At the r2SCAN level, orthorhombic CGe$_2$PbSi$_2$ [Imm2] (on the lattice of SnSi2CGe2) (remark: without LO-TO splitting) shows a top zone-centre optical mode of 511 cm^-1.

At the B1WC level, Zn2Si2Sb3As [C2] (remark: doubtful: it includes the strain energy of another functional's geometry) shows a mixing energy relative to ZnSiAs$_2$ and ZnSiSb$_2$ in the I$\bar{4}$2d structure of 14.73 meV per atom.

According to MACE-MPA-0+D3(BJ) (machine-learned potential), davemaoite (CaO$_3$Si) [Pm$\bar{3}$m] (+2% uniaxial strain along [001]) has an E$_{strained}$ − E$_{unstrained}$ of 3.339 meV per atom and an applied uniaxial stress (σ > 0 for tension) of 5.582 GPa.

According to HSE06, rhombohedral CdO [R3m] has a calculated E$_g$^dir of 1.052 eV. When CdO (Fm-3m) is measured, the smallest direct gap is 2.22 eV (polycrystal, optical, degenerate n-type, annealed at 800 C, Burstein-shifted, photocurrent spectroscopy).

At the SevenNet-0 (machine-learned potential) level, tetragonal Au$_3$Bi$_2$Ga [I4/mmm] (on the lattice of Au3SnBi2) (remark: without LO-TO splitting) shows a top zone-centre optical mode of 200 cm^-1.

According to PBEsol, Zr2ZnAl3 [R-3m] has a phonon-induced electrical resistivity parallel to the basal plane at 300 K of 23.12 μΩ cm, a c-axis electron-phonon resistivity at 300 K of 24.40 μΩ cm, an electron-phonon coupling strength λ of 0.136 and an electronic mean free path ℓ at 300 K of 10.36 nm.

At the PBEsol level, trigonal Hf$_2$KN$_3$ [P$\bar{3}$m1] shows a n$_{avg}$ (long-wavelength limit, mean over directions) of 2.717 and an optical anisotropy Δn (n$_e$ − n$_o$) of -0.669.

At the r2SCAN level, tetragonal O$_2$Ru [P4$_2$/mnm] (+3% biaxial strain in the (110) plane) shows a cell volume per atom of 10.9 Å^3/atom. As measured, unstrained O2Ru (P42/mnm) has a volume of 10.45 Å³/atom (diffraction).

At the MACE-MPA-0 (machine-learned potential) level, cubic AsBaInO$_6$Sr [F$\bar{4}$3m] shows a compression modulus of 138 GPa.

According to PBEsol, rhombohedral AgLaNiZn [R3m] has a min. optical phonon freq. at Γ (imag. as negative) of 92.27 cm^-1.

At the HSE06 level, Ir3Pt [R-3m] (remark: doubtful: it includes the strain energy of another functional's geometry) shows a ΔE$_f$ of 0.04 eV/atom.

At the PBEsol+U level, rhombohedral B$_2$BaO$_6$Sc [R$\bar{3}$] shows an average DOS within approximately ±0.2 eV of the Fermi level of 0.540 states/eV per atom.